Simulation summary

TiNiCo₄ (F-43m) by MACE-MPA-0 (machine-learned potential) → mean atomic volume 12.0 Å^3/atom
Cu2ZrAs2 (P-3m1) by r²SCAN → cell length a 3.946 Å, unit-cell parameter c 6.350 Å, mass per unit volume 7.140 g/cm3, average distance from each atom to its closest neighbor 2.465 Å
V₄SiGe₃ (R3) by r²SCAN → D(E) averaged from about 0.4 eV below to about 0.4 eV above EF 0.574 states/eV per atom, maximum zone-centre vibrational frequency of the computational cell 431.0 1/cm, energy of mixing ΔE_mix (reference states: VGe and VSi, both in space group P213) 8.014 meV/atom
NaIO₃ (R3m) by SevenNet-0+D3(BJ) (machine-learned potential) → formation energy per atom -1.04 eV/atom; vs measured: NaIO3 (Pnma): formation enthalpy = -481.8 kJ/mol (298.15 K, National Bureau of Standards evaluation of thermochemical measurements)
MgTe (R3m), at 0.5 GPa by GGA-PBEsol (remark: without LO-TO splitting) → highest phonon wavenumber at q = 0 (without LO–TO splitting) 274 1/cm
rocksalt TiN, +0.5% biaxial strain in the (001) plane by DFT-LDA → D(E) averaged from about 0.2 eV below to about 0.2 eV above EF 0.397 states/eV per atom, avg. Fermi velocity vF 7.339 10⁵ m/s, polarization-averaged intraband plasma energy 7.938 eV, ħω_p,ab 7.910 eV, unscreened plasma frequency along c 7.993 eV, (ρλ)_avg over directions 5.921 10⁻¹⁶ Ω m²; vs measured: unstrained TiN (Fm-3m): plasma energy = 7 eV
PdPt₅Ag₂ (Immm), +0.8% uniaxial strain along [001] by r²SCAN → cell length a 5.519 Å, b-axis length 5.536 Å, unit-cell parameter c 8.177 Å, mass per unit volume 17.25 g/cm3, average distance from each atom to its closest neighbor 2.759 Å, minimum first-shell distance around Ag 2.759 Å
HfZr₂Au (P4/mmm) by HISS (remark: without LO-TO splitting) → highest phonon wavenumber at q = 0 (without LO–TO splitting) 177 1/cm
W₂Co₃Al (Cmmm) by r²SCAN (remark: doubtful: a missing or small moment may come from starting with too little spin, or none; without LO-TO splitting) → highest phonon wavenumber at q = 0 (without LO–TO splitting) 442 1/cm
RbAuICl (R3m) by optPBE-vdW (remark: doubtful: it relaxed to a cell whose proportions differ from the given one's by over 8%) → mean atomic volume 49.8 Å^3/atom
NaIrSe₂ (P-3m1) by DFT-LDA → calculated Eg^dir 0.887 eV
Zr₄TiMoN₆ (P3m1) by GGA-PBEsol → elastic tensor component C33 435.2 GPa, elastic tensor component C44 204.2 GPa, Poisson's ratio (Voigt–Reuss–Hill average) 0.285, isotropic aggregate VP 7.987 km s⁻¹, vt (polycrystal) 4.378 km s⁻¹, Debye temperature ΘD from the average sound velocity 652.8 K
TiAg₅ (P-62m) by GGA-PBEsol → formation energy per atom 0.04 eV/atom
monoclinic AlNbO₄ by r²SCAN → calculated Eg^dir 4.252 eV
Al₆P₂As₃Sb (P-4m2) by HSE → calculated Eg^dir 1.622 eV
IrIn₂ (C2/m), +4.5% biaxial strain in the (001) plane by HISS → calculated electronic band gap 0.00 eV
PbB₂ZrS₃O₃ (P1) by GGA-PBEsol → calculated electronic band gap 2.29 eV
Mg₃Te₂S (Cm) by HSE06+D3(BJ) → formation energy per atom -1.09 eV/atom
B19 VPt, +4.5% uniaxial strain along [001] by r²SCAN → D(E) averaged from about 0.2 eV below to about 0.2 eV above EF 1.033 states/eV per atom, avg. Fermi velocity vF 3.152 10⁵ m/s, total energy per atom referenced to zero strain 25.77 meV/atom, σ_uniaxial (tensile > 0) 12.35 GPa
BaPtO₃ (Cmcm) by r²SCAN → maximum zone-centre vibrational frequency of the computational cell 585.2 1/cm
ScAlN₂ (Pmc2₁), -0.75% uniaxial strain along [010] by HSE → calculated electronic band gap 3.05 eV
K₂TeI₆ (Fm-3m) by DFT-LDA (remark: doubtful) → harmonic mean of the directional hole effective masses 0.800 m_0
VIr2Zn (P4/mmm), +1% biaxial strain in the (001) plane by HSE → mean atomic volume 13.8 Å^3/atom
MgYAuGa (F-43m), -1% uniaxial strain along [110] by HSE (remark: doubtful) → D(E) averaged from about 0.2 eV below to about 0.2 eV above EF 0.303 states/eV per atom, avg. Fermi velocity vF 8.891 10⁵ m/s
YAgCuIn (Imm2) by r2SCAN+D3(BJ)-ATM+SOC → mean atomic volume 19.3 Å^3/atom
Ti₅Nb (P-62m) by r²SCAN → formation energy per atom 0.06 eV/atom
BaMgTeSe (Pm) by SevenNet-l3i5 (machine-learned potential) → vt (polycrystal) 1.803 km s⁻¹, Debye temperature ΘD from the average sound velocity 188.4 K
SiSn (P-4m2) by PET-OMAD-S (machine-learned potential) → isotropic average of the lattice thermal conductivity tensor at room temperature 9.247 W/(m K), basal-plane (⊥ c) lattice thermal conductivity at room temperature 11.33 W/(m K), lattice thermal conductivity κL along c at room temperature 5.085 W/(m K), average lattice thermal conductivity of the isotopically pure crystal at room temperature 9.759 W/(m K)
Cs₂NaInI₄ (P2/m) by PET-MAD-S 1.6 (machine-learned potential) → lowest zone-center optical phonon frequency (negative if imaginary) 22.30 1/cm
AuGeSb (P2₁3) by r²SCAN → formation energy per atom 0.01 eV/atom
PbCdSe₂ (R-3m), +2% uniaxial strain along [0001] by r2SCANh → calculated Eg^dir 1.598 eV
rock-salt InN (Fm-3m) by GGA-PBEsol (remark: without LO-TO splitting) → highest phonon wavenumber at q = 0 (without LO–TO splitting) 273 1/cm; vs measured: InN (F-43m): highest zone-centre phonon = 457 cm⁻¹ (film, Raman scattering)